First-principles data

Crystal, Space group, System, Theory, Remark, Result, expt.
SiSSe, P222₁, -, RPA@r2SCAN, -, energy relative to the Pmm2 ordering -12.29 meV per atom, -
NbO₂, Pbca, -, TPSS, -, calculated bandgap 0.00 eV, NbO2 (I41/a): band gap 0.88 eV
AlPt₂Cu₅, C2/m, -, PBEsol, -, enthalpy of formation -0.30 eV atom⁻¹, -
UWB₄, Cmmm, -, PBEsol, -, enthalpy of formation -0.52 eV atom⁻¹, -
TlOI, Pmmn, -, r2SCAN+D3(BJ), -, calculated bandgap 0.22 eV, -
Hf₃ZrIn₂C₂, P3̄m1, "P3̄m1-ordered, unlike-pair fraction 0%", PET-OMat-S (machine-learned potential), -, energy relative to the P3m1 ordering 0.113 meV per atom, -
AgBGeO₄, I4̄, -, DD-RSH-CAM, -, calculated bandgap 5.63 eV, -
Nb2Ru5Al, Pmmm, -, PBEsol, -, electronic density of states near the Fermi level (within about 0.2 eV) 0.874 states/eV per atom, -
NiSi, Pmmn, +1.2% shear deformation between [100] and [001], OFR2, -, calculated bandgap 0.00 eV, "unstrained NiSi (Pnma): band gap 0 eV (metallic, no gap)"
La₃PtPd₈, R3̄m, -, PET-OMAD-S (machine-learned potential), -, C44 37.18 GPa; Poisson's ratio from the Hill-averaged bulk and shear moduli 0.365; longitudinal wave speed c_L in a polycrystal 4.061 km/s; transverse wave speed c_T in a polycrystalline solid 1.873 km/s; Debye temperature Θ_D from the average sound velocity 236.2 K, -
BaNiS₃, P6₃/mmc, -, PBEsol, -, lowest q = 0 optical phonon frequency ν_opt (minus sign if imaginary) 30.96 cm^-1, -
TiMn₂, Fd3̄m, parallel spins, LDA, doubtful, average volume per atom 11.9 Å³/atom, TiMn2 (P63/mmc): volume 13.27 Å³/atom (diffraction)
MoCo₃, R3̄m, -, PBEsol, -, enthalpy of formation -0.09 eV atom⁻¹, "MoCo3 (P63/mmc): formation enthalpy -21.2 kJ/mol (298 K, solid-electrolyte emf data)"
ZrSnS2Se2, P-3m1, on the lattice of TiSnS2Se2, r2SCAN+D3(BJ), -, calculated bandgap 0.55 eV, -
Ba₅Hg, C2/m, -, PET-OMat-S (machine-learned potential), -, average volume per atom 54.8 Å³/atom, -
Mn₃Cu, Pmmn, -, PBEsol, doubtful, longest Mn bond length in the first coordination shell 2.532 Å, -
MnIr₂Ge, Fm3̄m, constrained to the ZnIr₂Ge lattice, PBEsol+SOC, -, magnetization M 1.17 Bohr magnetons per atom, -
HfZrNbN₃, P3m1, -, WC, -, electronic density of states near the Fermi level (within about 0.2 eV) 0.339 states/eV per atom, -
C₆H₂₂Br₄N₂Sn, P1̄, external pressure of 4 GPa, r2SCAN+D3(BJ), -, average volume per atom 9.5 Å³/atom, -
ZnAl2O4 spinel, Fd-3m, -0.5% uniaxial strain along [110], vdW-DF2, -, calculated E_g (direct) 4.405 eV, -
Ge₃ZrO₈, P4̄2m, -, r2SCAN, without LO-TO splitting, highest-frequency Γ mode without LO–TO splitting 849 cm^-1, -
Co₃Sn₂Pd₂Ni, P4̄m2, -, PBEsol, -, electronic density of states near the Fermi level (within about 0.2 eV) 1.206 states/eV per atom; near-E_F spin polarization -62.48 %; maximum site-projected spin moment 1.135 μB, -
Gd₂MoO₂, I4/mmm, uniaxial strain ∥ [001]: +1%, PBEsol, -, average volume per atom 19.1 Å³/atom, -
orthorhombic MgSiN2, Pna21, at 4 GPa, HSE06, -, calculated bandgap 5.79 eV, MgSiN2 (Pna21) at ambient pressure: band gap 5.6 eV (X-ray emission and absorption)